niobium tetratelluride (NbTe4) (P4/mcc), biaxially strained by -0.75% in the (100) plane by DFT-PBEsol → volume 28 Å³/atom [measured: unstrained NbTe4 (P4/mcc): volume 27.67 Å³/atom (diffraction)]
MoTlBr6 (Fm-3m) by DFT-r2SCAN → volume 47 Å³/atom
HfMn2Ni9 (P4/mmm) by DFT-PBEsol → volume 11 Å³/atom
In2GaN3 (Immm) by PET-MAD-S 1.6 (machine-learned potential) → volume 12 Å³/atom
GeSnS2Te2 (P-3m1) by rev-vdW-DF2 → volume 25 Å³/atom
CrPt4Ni3 (I4/mmm) by DFT (LDA) → volume 13 Å³/atom
BaScB2O6 (R-3), +1% uniaxial strain along [1-100] by DFT-PBEsol → volume 13 Å³/atom
InAsS4 (I-4) by PET-OMat-S (machine-learned potential) → volume 28 Å³/atom
Hg6S2SeTe3 (P3m1) by DFT-PBEsol → volume 31 Å³/atom
TaNi (Pnma) by DFT-PBEsol → volume 14 Å³/atom
AuInS2 (P4_2/m) by DFT-r2SCAN → volume 30 Å³/atom
ZrFe6P4 (P-6m2) by DFT-r2SCAN → volume 11 Å³/atom